Computed values

zinc-blende GaSb (F-43m), +2.25% shear strain between [110] and [001] / r2SCAN0 / calculated lowest direct band-gap energy E_dir: 1.716 eV / strain energy per atom: 2.092 meV per atom / shearing stress: 1.076 GPa [measured: unstrained GaSb (F-43m): band gap 0.67 eV]
Nb3CN2 (P-62m) / DFT-r2SCAN / formation energy per atom: -1.0 eV atom⁻¹
ScRuNiGa (F-43m, no. 216), on the lattice of ScRuNiAl / DFT-r2SCAN (remark: without LO-TO splitting) / maximum zone-center phonon frequency (no LO-TO splitting): 270 cm⁻¹
BFCl2 (Cmcm, no. 63), at 1.5 GPa / optB88-vdW / lowest optical-branch frequency at the BZ center (negative for an imaginary mode): 54.13 cm⁻¹
CdAl4N4Te (R3m, no. 160) / DFT (LDA) / DOS within ~0.2 eV of EF: 0.148 states/eV per atom
Ba2CoAgC (P4/mmm, no. 123), at 1.5 GPa / DFT-HSE06 / DOS within ~0.2 eV of EF: 0.472 states/eV per atom
Cu2ZnSnSe3Te (Cm, no. 8), +1.2% biaxial strain in the (001) plane / PET-MAD-S 1.6 (machine-learned potential) / V/N: 25 Å³/atom
Ir2CoCuAl4 (C222, no. 21) / DFT-PBEsol (remark: without LO-TO splitting) / maximum zone-center phonon frequency (no LO-TO splitting): 501 cm⁻¹
Ca2ZnGa (Fm-3m) / vdW-DF3-opt1 / DOS within ~0.2 eV of EF: 0.570 states/eV per atom / average Fermi velocity: 6.584 10⁵ m/s
YTeI (P4/nmm) / DFT (LDA) / calculated energy band gap: 0.7 eV
chalcopyrite cadmium germanium arsenide (I-42d, no. 122), +2.4% shear strain between [001] and [110] / B1WC / calculated lowest direct band-gap energy E_dir: 0.380 eV [measured: unstrained CdGeAs2 (I-42d): band gap 0.53 eV]
Tl2CaF4 (I4/mmm, no. 139) / PET-MAD-S 1.6 (machine-learned potential) / formation energy per atom: -2.9 eV atom⁻¹
Ca2SnGeSe4 (P2/m), -2.25% biaxial strain in the (001) plane / DFT-r2SCAN / a: 7.074 angstrom / lattice parameter b: 4.080 angstrom / cell length c: 7.386 angstrom / mass density: 4.827 g/cc / ⟨dNN⟩: 2.915 angstrom / d_min(Ca–first shell): 2.905 angstrom
CoNiSn4 (P4/mmm) / DFT-r2SCAN / formation energy per atom: -0.1 eV atom⁻¹
AgCuBi2Se4 (I-4, no. 82), at 4 GPa / DFT-HSE06 / calculated energy band gap: 1.0 eV
Rb2TeBr4 (I4/mmm, no. 139) / DFT-HSE06 (remark: doubtful) / hole effective mass (harmonic mean over directions): 5.322 mₑ